Simulation summary

Hf2C in P-3m1 was studied in r2SCAN-L, where its mean atomic volume equals 16 Å3/atom.
NaCaAt₃ in P6₃/mmc was studied in r2SCAN+D3(BJ)-ATM, where its lowest zone-center optical phonon frequency (negative if imaginary) equals -75.83 cm-1, its orientationally averaged electronic relative permittivity ε_r,∞ equals 3.659, its orientationally averaged refractive index in the long-wavelength limit equals 1.913 and its extraordinary minus ordinary refractive index equals -0.018.
Within GW (G₀W₀@HSE06), tetradymite-type Sb₂SeTe₂ in R-3m (under +6.75% shear between [1-100] and [0001]) is found to have a calculated energy gap of 0.4 eV. As measured, unstrained Sb2SeTe2 (R-3m) has a band gap of 0.34 eV (296 K, optical transmission).
Within DFT-r2SCAN, SrMg₂Sb₂O₈ in R-3 (remark: without LO-TO splitting) is found to have a highest-frequency Γ mode without LO–TO splitting of 793 cm-1.
Within r2SCAN+SOC, ScLa₂Y in I-4m2 is found to have a Fermi-surface average of v_F of 2.474 10⁵ m/s.
ScAuPtZn in F-43m was studied in MS1, where its density of states within about 0.2 eV of the Fermi energy equals 0.405 states/eV per atom and its Fermi-surface average of v_F equals 8.465 10⁵ m/s.
Within DFT-r2SCAN, Ta₂TiSi₂C₅ in P3m1 ((11-20) biaxial strain, ε = -4.5%) is found to have a lowest zone-center optical phonon frequency (negative if imaginary) of 55.59 cm-1.
Within DFT-PBEsol, tetragonal BaO₂ in I4/mmm (under +1.2% shear between [001] and [110]) is found to have a strain-induced change in total energy of 0.224 meV/atom and a shear stress τ of 0.373 GPa.
Ca₂Al₂Se₅ in P-3m1 was studied in rev-vdW-DF2 (remark: without LO-TO splitting), where its highest-frequency Γ mode without LO–TO splitting equals 455 cm-1.
MnHfF₆ in Fm-3m was studied in DFT-HSE06, where its mean atomic volume equals 18 Å3/atom.
Pb₄SeTe₃ in P4/mmm ((110) biaxial strain, ε = -1.5%) was studied in DFT-r2SCAN, where its strain-induced change in total energy equals 6.116 meV/atom and its direction-averaged in-plane stress σ_ip (positive for tension) equals -2.029 GPa.
Within HLE17, MgGeN₂ in R3m is found to have an average electron effective mass of 0.16 mₑ.
Within DFT-PBEsol, SrAl₂Y in Fm-3m is found to have an elastic stiffness c44 of 54.15 GPa, an intraband plasma frequency ω_p (isotropic average) of 4.262 eV, a ρ_0λ averaged over transport directions of 14.93 10⁻¹⁶ Ω m², a Hill-averaged Poisson ratio of 0.240, a polycrystalline P-wave velocity of 4.872 km s⁻¹ and a transverse acoustic velocity v_T in polycrystalline form of 2.849 km s⁻¹.
MgHg3S2Se2 in Fmm2 was studied in DFT-PBEsol, where its G_H equals 14.70 GPa, its E_Hill equals 40.42 GPa, its Hill-averaged Poisson ratio equals 0.375, its polycrystalline P-wave velocity equals 3.316 km s⁻¹, its transverse acoustic velocity v_T in polycrystalline form equals 1.482 km s⁻¹ and its elastic Debye temperature θ_D equals 167.3 K.
Ga5B3P8 in R3m was studied in DFT-PBEsol, where its hole conductivity effective mass (directional harmonic mean) equals 0.248 mₑ, its G_H equals 68.21 GPa, its E_Hill equals 167.6 GPa, its elastic stiffness c11 equals 188.6 GPa and its elastic stiffness c12 equals 53.38 GPa.
BaRh3Al2 in P6/mmm (on the lattice of BaRh3Sn2) was studied in PBEsol+DMFT, where its largest screened d-shell local moment in the paramagnetic phase equals 0.066 Bohr magnetons, its max. d-shell μ_inst equals 1.124 Bohr magnetons and its mass enhancement m*/m equals 1.141.
Within DFT-r2SCAN, LaNi₂Sn in R-3m is found to have a ρ of 7.710 g/cc, an average nearest-neighbor distance of 2.634 angstrom, a cell length a of 4.393 angstrom, a c lattice constant of 14.49 angstrom and a Sn-site bond length averaged over the 6 nearest neighbours of 2.569 angstrom.
BAl₃Sb₄ in R3m (at p = 1.5 GPa) was studied in DFT-HSE06 (remark: doubtful), where its calculated energy gap equals 0.2 eV.
Be₂Sn₂P₃As in C2 ((001) biaxial strain, ε = +1.2%) was studied in DFT-PBEsol (remark: without LO-TO splitting), where its highest-frequency Γ mode without LO–TO splitting equals 566 cm-1.
Within DFT-PBEsol, Lu₂NbPO₈ in P-42m (remark: doubtful: the cell and its end members may not have kept one structure) is found to have an excess enthalpy over a mechanical mixture of P4/nbm LuPO₄ and P4/nbm LuNbO₄ of 19.95 meV/atom.
Ti2Rh6B in Fm-3m was studied in r2SCAN+D3(BJ), where its calculated energy gap equals 0.0 eV.
Within DFT-PBEsol, Ag₂Au₂SnPbO₄ in C2 (under biaxial strain of +1% in the (001) plane, other dimensions fixed) (remark: without LO-TO splitting) is found to have a highest-frequency Γ mode without LO–TO splitting of 525 cm-1.
Within BLYP, Y₃RhZn₂ in P4/mmm is found to have a calculated energy gap of 0.0 eV.
Within DFT-HSE06, InGa₄As₂Sb₃ in Imm2 ((001) biaxial strain, ε = +2%) is found to have a calculated energy gap of 0.3 eV.